DFT results

Within PET-OMat-S (machine-learned potential), Ge2N2O (Cmc2_1) (biaxial ε∥ = -3%, (010) plane) is found to have an atomic volume of 13.6 Å³/atom. Experiment gives unstrained Ge2N2O (Cmc21) a volume of 13.68 Å³/atom (diffraction). B1 SrTe (uniaxially strained by +1% along [111]) was studied in r²SCAN, where its strain energy equals 0.360 meV/atom and its uniaxial stress (+ tensile, − compressive) equals 0.430 GPa. MgHg2ZnO4 (Pmmm) (at a pressure of 4 GPa) was studied in GGA-PBE, where its theoretical VBM–CBM gap equals 0.00 eV. Within rev-vdW-DF2, TiMoC (P3m1) (+2.4% biaxial strain in the (10-10) plane) (remark: doubtful: the cells may differ in a second way, such as a distortion that only some of them made, so their differences needn't come from the stated change) is found to have an atomic volume of 12.8 Å³/atom. Ga8P2As3Sb3 (P3m1) was studied in r²SCAN (remark: doubtful: it includes the strain energy of another functional's geometry), where its E_f equals -0.32 eV/atom. Within GGA-PBE, a two-dimensional (2D) nanosheet of ReSTe (remark: doubtful) is found to have a workfunction of 3.82 eV. Within LDA, CdZnS2 (P3m1) is found to have an atomic volume of 21.0 Å³/atom. Within GGA-PBE, Zn2STe (R3m) (biaxial ε∥ = +1.6%, (0001) plane) is found to have an average electron effective mass of 0.13 m₀. NbSnO4 (R-3m) was studied in LDA (remark: doubtful: it includes the strain energy of another functional's geometry), where its E_f equals -2.40 eV/atom. delta′-NbN (P63/mmc) was studied in LDA, where its density of states N(E) averaged over approximately EF ± 0.2 eV equals 0.203 states/eV per atom, its average band velocity magnitude at EF equals 4.768 10⁵ m/s, its G_Hill equals 219.2 GPa, its aggregate Young's modulus Y (VRH) equals 546.2 GPa, its elastic constant C11 equals 641.2 GPa and its elastic constant C12 equals 237.1 GPa. As measured, NbN (hexagonal) has a Young's modulus of 480 GPa. As measured, NbN (phase not stated) has a shear modulus of 156 GPa (isotropic average). Nb2O5 (Pmmn) was studied in LDA, where its energy relative to the Pbam phase equals -118.4 meV/atom. delafossite CuInO2 was studied in PW91 (remark: without LO-TO splitting), where its ω_max(Γ) equals 630 cm^-1. In experiments on CuInO2 (R-3m), the highest zone-centre phonon is 678 cm⁻¹ (3-layer polytype, powder, Raman). NbSbI (P-6m2) was studied in GGA-PBE, where its theoretical VBM–CBM gap equals 0.00 eV. Within optB88-vdW, ZrMoN2 (P-6m2) is found to have an atomic volume of 11.1 Å³/atom. Within GGA-PBEsol, FePtPdNi (Pmmm) is found to have an atomic volume of 13.0 Å³/atom. Within GGA-PBE, tetragonal WSi2 (biaxial ε∥ = -2.4%, (001) plane) is found to have a density of states N(E) averaged over approximately EF ± 0.2 eV of 0.110 states/eV per atom, a strain energy of 26.37 meV/atom and an average in-plane normal stress (+ tensile, − compressive) of -13.39 GPa. Within GGA-PBE, TiTaTe4 (P-3m1) (uniaxially strained by -4.5% along [11-20]) is found to have a density of states N(E) averaged over approximately EF ± 0.2 eV of 0.629 states/eV per atom. Co2NiAg (P3m1) (+0.5% uniaxial strain along [0001]) was studied in GGA-PBEsol, where its atomic volume equals 12.1 Å³/atom. Cd3SeTe2 (P3m1) (at 6 GPa) was studied in bond-order (force field), where its atomic volume equals 28.1 Å³/atom. Rb4Cl3Br (Pmmm) was studied in LDA, where its average electron effective mass equals 0.33 m₀. Within PET-OMat-S (machine-learned potential), Hg2MgSeTe2 (Imm2) is found to have a lowest Γ-point phonon frequency excluding acoustic modes (imaginary reported as negative) of 19.34 cm^-1. Within HSE06@PBE, spinel Lu2CdS4 is found to have a theoretical VBM–CBM gap of 2.16 eV. Experimentally, it has a band gap of 2.5 eV (powder, 300 K, optical). TiNbN2 (P4/mmm) (+1.5% biaxial strain in the (001) plane, other dimensions held) was studied in PET-MAD-S 1.6 (machine-learned potential), where its strain energy equals 9.011 meV/atom and its average in-plane normal stress (+ tensile, − compressive) equals 9.020 GPa. Mg2HfTiO6 (Pmm2) was studied in HSE, where its theoretical smallest valence-to-conduction band gap at the same k-point equals 4.539 eV. Within PBEsol+SOC, AuScZn2 (Fm-3m) (remark: doubtful: it includes the strain energy of another functional's geometry) is found to have an E_f of -0.48 eV/atom. HfTi2W3N6 (P3m1) (biaxial ε∥ = -2%, (0001) plane) was studied in r²SCAN, where its out-of-plane strain normal to (0001) equals 1.121 %. Pb2Bi (P63/mmc) was studied in PET-OMAD-S (machine-learned potential), where its G_Hill equals 3.96 GPa, its aggregate Young's modulus Y (VRH) equals 11.54 GPa, its elastic constant C11 equals 56.13 GPa, its elastic constant C12 equals 54.41 GPa, its elastic constant C13 equals 24.21 GPa and its elastic constant C33 equals 85.58 GPa. Within r²SCAN, In6Al2N7P (Cm) (remark: doubtful: it includes the strain energy of another functional's geometry) is found to have an E_f of -0.30 eV/atom. SnZnTe2 (P-6m2) was studied in rVV10, where its atomic volume equals 37.4 Å³/atom. Ru3Co5 (Pmm2) (biaxial ε∥ = -3%, (010) plane) was studied in LDA, where its atomic volume equals 10.6 Å³/atom. Within GGA-PBEsol, NiPd2Zn (P4/mmm) is found to have an elastic constant C13 of 168.6 GPa, an elastic constant C33 of 232.7 GPa, an elastic constant C44 of 113.2 GPa, a VRH Poisson's ratio of 0.381, a polycrystalline longitudinal sound velocity of 4.821 km s⁻¹ and a polycrystalline shear wave velocity of 2.117 km s⁻¹. Mg2Cd2Se3Te (Cm) was studied in GGA-PBE, where its compression modulus equals 42 GPa.